First-principles data

With r²SCAN, we obtain for MnAlSi62(10-11) surface [R3m] a γ_surf of 1.35 J/m^2. With r²SCAN+rVV10, we obtain for Ba2InSbSe5 [Cmc21] a cell volume per atom of 30.0 A^3/atom. Experiment gives it a volume of 29.56 Å³/atom (153 K, diffraction). Calculations on Co3Sn6RuTe6(10-11) surface [R-3] (slab: large) with r²SCAN yield a r²SCAN adsorption energy of F of -0.78 eV. Calculations on Pt2AlGe [P21/c] with r²SCAN yield a cell volume per atom of 16.0 A^3/atom.